First-principles data

Compound	Space group	System	measured	Functional	Remark	Result
IrFe3Sc2	R-3m, No. 166	point defect Mn_{Fe}, 1 in 12	-	r2SCAN meta-GGA	-	density of states within about 0.4 eV of the Fermi energy 0.550 states/eV per atom; spin polarisation of the electronic states near the Fermi level -17.00 %; net spin magnetic moment per cell 26.52 μB; maximum site-projected spin moment 3.255 μB
Al2CoFe4	R-3m, No. 166	(0001) slab, 17.3 Å film	-	DFT-LDA	doubtful: it includes the strain energy of another functional's geometry	γ_surf 3.36 J m⁻²
mercury telluride (HgTe)	P3221, No. 154	-	HgTe (F-43m): band gap = 0 eV (a semimetal, at an unstated temperature)	HSE06 hybrid DFT	-	theoretical largest energy gap near the Fermi level 1.360 eV; theoretical electronic gap between occupied and empty levels 1.360 eV
Co3In2O8	C2/m	(110) surface, 9.9 Å film	-	HSE06 hybrid DFT	-	maximum site-projected spin moment 2.252 μB
NiBa2O4	I4/mmm, No. 139	(001) slab, 6.4 Å film	-	HSE06 hybrid DFT	doubtful: it includes the strain energy of another functional's geometry	γ_surf 0.29 J m⁻²
Sr3SeTe2	Immm	-	-	DFT (PBEsol)	-	harmonic average of the effective mass of holes over crystal directions 0.365 mₑ; Voigt–Reuss–Hill shear modulus 23.83 GPa; VRH Young's modulus 59.32 GPa; polycrystalline Poisson's ratio ν (Hill average) 0.244; polycrystalline longitudinal sound velocity 3.806 km s⁻¹
PtPb2	I4/mcm	(100) surface, 7.0 Å film	-	HISS+SOC	doubtful	density of states within about 0.2 eV of the Fermi energy 0.327 states/eV per atom
Ni10PdCo	Imm2, No. 44	-	-	r²SCAN+rVV10	-	density of states within about 0.4 eV of the Fermi energy 1.309 states/eV per atom; spin polarisation of the electronic states near the Fermi level -77.06 %; maximum site-projected spin moment 2.062 μB
Sn4ZnPd3La2	C222, No. 21	point defect Sb_{Sn} (site 1 of 3), 1 in 12	-	DFT-LDA	doubtful: it includes the strain energy of another functional's geometry	substitution energy 0.11 eV
Co3Mn2Si	Cmmm, No. 65	(010) slab, 6.0 Å film	-	DFT (PBEsol)	-	γ_surf 2.32 J m⁻²
Al3GaIn3As7	Imm2, No. 44	neutral point defect V_{Al} (site 3 of 3), 28-atom cell, from the pure elements	-	optB88-vdW	doubtful: it includes the strain energy of another functional's geometry	ΔE_f 3.26 eV
Nb4N3	Fmmm, No. 69	-	-	HSE06 hybrid DFT	-	density of states within about 0.4 eV of the Fermi energy 0.305 states/eV per atom
Cd2SrBaCs4As4	I-42m, No. 121	-	-	HSE06 hybrid DFT	-	formation energy -0.68 eV atom⁻¹
Sn2Nb	I4/mcm, No. 140	-	-	PBEsol+DMFT	-	largest long-lived d-shell local moment in the paramagnetic state 0.163 μB; maximum instantaneous local moment of a d shell 1.747 μB; m*/m_band 1.097
Rh2PtIn	I4/mmm	(100) surface, 8.0 Å film	-	MS-B86bl	-	density of states within about 0.2 eV of the Fermi energy 1.197 states/eV per atom
Ti5WRu4	P4/mmm	(101) surface, 9.0 Å film	-	r²SCAN+SOC	-	density of states within about 0.2 eV of the Fermi energy 0.580 states/eV per atom